{"compound": "IrLi₂Cl₆", "space_group": "R3̄, #148", "method": "r2SCAN+rVV10", "lattice parameter a [Å]": 6.160, "c-axis lattice parameter [Å]": 16.81}
{"compound": "Hf₃P", "space_group": "Cmcm, #63", "system": "neutral V_{Hf} center (10-fold site), 24-atom host supercell", "method": "r2SCAN+SOC", "density of states within about 0.4 eV of the Fermi energy [states/eV per atom]": 0.683}
{"compound": "Ni₄Pt₅Co", "space_group": "P4/mmm, #123", "method": "DFT-HSE06", "computed E_gap [eV]": 0.00}
{"compound": "In3Ga3As2Sb4", "space_group": "P3m1", "system": "Al substituting for In (site 1 of 3), 1 in 9", "method": "DFT-PBEsol", "substitutional energy [eV]": -0.28}
{"compound": "WTa₂B₆", "space_group": "R3̄m, #166", "method": "DFT-r2SCAN", "atomic volume [A^3/atom]": 9.0}
{"compound": "Gd₂Ge₂O₇", "space_group": "C2/m, #12", "system": "neutral V_{Ge} center, 33-atom host supercell", "method": "DFT-PBEsol", "average outward relaxation of the first-neighbor shell around the defect [Å]": 0.116, "greatest distance moved by any host atom [Å]": 0.741}
{"compound": "CdGdCsSe₃", "space_group": "Cmcm, #63", "method": "DFT-PBEsol", "lattice parameter a [Å]": 4.255, "cell parameter along the b axis [Å]": 15.84, "c-axis lattice parameter [Å]": 11.04, "measured": "a = 4.278, b = 15.832, c = 11.155 Å (153 K, diffraction, on the paper's own axes)"}
{"compound": "Cu₂LiKBr₄ (001)", "space_group": "I222, #23", "system": "4.2 Å thick layer", "method": "DFT-PBEsol", "surface formation energy [J m-2]": 0.09}
{"compound": "Ga₃InP₃As", "space_group": "R3m, #160", "method": "DFT-r2SCAN", "lattice parameter a [Å]": 3.962, "c-axis lattice parameter [Å]": 39.16}
{"compound": "Zn₆CdTe₇", "space_group": "R3m, #160", "method": "DFT-HSE06", "computed maximum gap around the Fermi energy [eV]": 1.845, "computed occupied-unoccupied gap [eV]": 1.845}
{"compound": "TiCrAgS₄", "space_group": "P2/m, #10", "method": "DFT-r2SCAN", "lattice parameter a [Å]": 5.982, "cell parameter along the b axis [Å]": 3.485, "c-axis lattice parameter [Å]": 12.71}
{"compound": "In5P2As2Sb", "space_group": "Cm", "method": "DFT-HSE06", "computed E_gap [eV]": 0.43}
{"compound": "FeCr₄Nb₅ (101)", "space_group": "P4/mmm, #123", "system": "9.0 Å thick layer", "method": "SevenNet-l3i5 (machine-learned potential)", "surface formation energy [J m-2]": 2.34}
{"compound": "orthorhombic ZrCaO₃ (001)", "space_group": "Pnma, #62", "system": "8.3 Å thick layer", "method": "DFT-HSE06", "computed direct band gap [eV]": 5.287}
{"compound": "CuAsSe₂", "space_group": "Pnma, #62", "system": "neutral Cuᵢ center, 32-atom host supercell", "method": "HSE06+D3(BJ)", "computed maximum gap around the Fermi energy [eV]": 0.411, "computed occupied-unoccupied gap [eV]": 0.000}
{"compound": "CsRbAg6TeS3", "space_group": "Cm", "method": "HISS+SOC", "m_e* [m0]": 0.62}